Calculated properties

When In2O3 (phase not stated) is measured, the Young's modulus is 160.03 GPa (film, 298 K, crystallised by plasma bombardment at -800 V bias, on glass, 30 nm indentation depth, nanoindentation). Rh2O3(II)-type indium sesquioxide was studied in MACE-MPA-0 (machine-learned potential), where its Hill shear modulus equals 66.88 GPa and its Hill Young's modulus EH equals 175.6 GPa.

monoclinic SnCuAg2 in Pm was studied in MACE-MPA-0 (machine-learned potential), where its Hill shear modulus equals 18.91 GPa and its Hill Young's modulus EH equals 52.30 GPa.

When SnS2 (P-3m1) is measured, the C33 is 39 GPa (2H (also labelled 1T), trigonal berndtite, single crystal, 295 K, rho*v_L^2 from time-domain Brillouin scattering velocity). berndtite (stannic sulfide) in P-3m1 was studied in PET-OMat-S+D3(BJ) (machine-learned potential), where its Hill shear modulus equals 22.89 GPa, its Hill Young's modulus EH equals 57.16 GPa, its elastic stiffness constant C11 equals 133.8 GPa, its elastic stiffness constant C12 equals 35.83 GPa, its elastic stiffness constant C13 equals 14.89 GPa and its elastic stiffness constant C33 equals 30.99 GPa.

In experiments on Co (Fm-3m), the Young's modulus is 199.7 GPa (β (fcc), 298 K), the C11 is 225 GPa (298 K), the C12 is 160 GPa (298 K) and the C44 is 92 GPa (298 K). In experiments on Co (P63/mmc), the shear modulus is 76.532 GPa. Within MACE-MPA-0 (machine-learned potential), β-cobalt metal is found to have a Hill shear modulus of 105.5 GPa, a Hill Young's modulus EH of 270.5 GPa, an elastic stiffness constant C11 of 292.8 GPa, an elastic stiffness constant C12 of 163.0 GPa and an elastic stiffness constant C44 of 146.2 GPa.